r2SCAN+rVV10 gives SbTeSe4 (P2/m) an energy of formation of -0.09 eV/atom.
r2SCAN predicts that In3Y5Ca (P63/mcm, No. 193) has a bulk modulus of 53 GPa.
r2SCAN gives Ti3IrN (Cmcm) a resistivity times mean free path of 23.0 10⁻¹⁶ Ω m², a resistivity times mean free path, along the best axis of 17.3 10⁻¹⁶ Ω m², a resistivity times mean free path, along the worst axis of 41.3 10⁻¹⁶ Ω m² and a spin polarisation of the current, negative for the minority spin of 0.00 %.
r2SCAN+rVV10 gives a neutral magnesium monovacancy in ordered MgTe0.8S0.2 (I-4m2, No. 119) (μ_Mg at the Mg-rich limit) a defect formation energy of 4.22 eV.
r2SCAN+rVV10 gives tetradymite-type Sb2Te2Se a calculated band gap of a free layer of 0.84 eV.
r2SCAN predicts that the (110) surface of CuInTe2 (I-42d) (slab: large) has an adsorption energy of OOH by r2SCAN of 3.94 eV.
r2SCAN gives Ga6Fe6Y (Immm, No. 71) a bulk modulus of 124 GPa.
r2SCAN gives In4MgSc3 (I4/mmm, No. 139) a shear modulus of 43 GPa and a Young's modulus of 107 GPa.
the study of doping limits (r2SCAN, against HSE06's band edges) predicts that chalcopyrite silver aluminum disulfide (I-42d, No. 122) has a n-type doping limit below the conduction-band bottom of 1.14 eV and a p-type doping limit above the valence-band top of -0.04 eV.
r2SCAN+rVV10 predicts that Ta3AsTe3 (P63/m, No. 176) has a volume of 23.5 Å³/atom.
HSE06 gives defect chalcopyrite zinc aluminum telluride a calculated least direct gap of 2.55 eV and a calculated band gap with spin-orbit coupling of 2.18 eV.
r2SCAN predicts that Zn2BaO3 (Cmc21, No. 36) has a volume of 14.9 Å³/atom.
an estimate of Ce³⁺'s light (PBEsol ΔSCF and a learned potential's force constants, scaled to measurement) gives KGdC2O6 (P3m1, No. 156) (remark: in a strongly distorted host) an estimated energy of Ce³⁺'s 5d-4f emission of 3.43 eV.
a fit to the RPA's screening (on r2SCAN's bands) predicts that ferroelectric LiNbO3 (R3c) has an inverse range of the screening of 1.40 Å⁻¹.
derived from a search for surface states (r2SCAN) predicts that kesterite ZnAg2GeS4 (remark: may differ on a face or cut of like energy; a learned potential puts a cut that couldn't be used 0.11 J/m² lower) has a share of the crystal's semilocal gap that the face keeps of 78 %.
r2SCAN gives the (110) surface plane of Sn7Fe5 (I4mm, No. 107) a work function of 4.33 eV.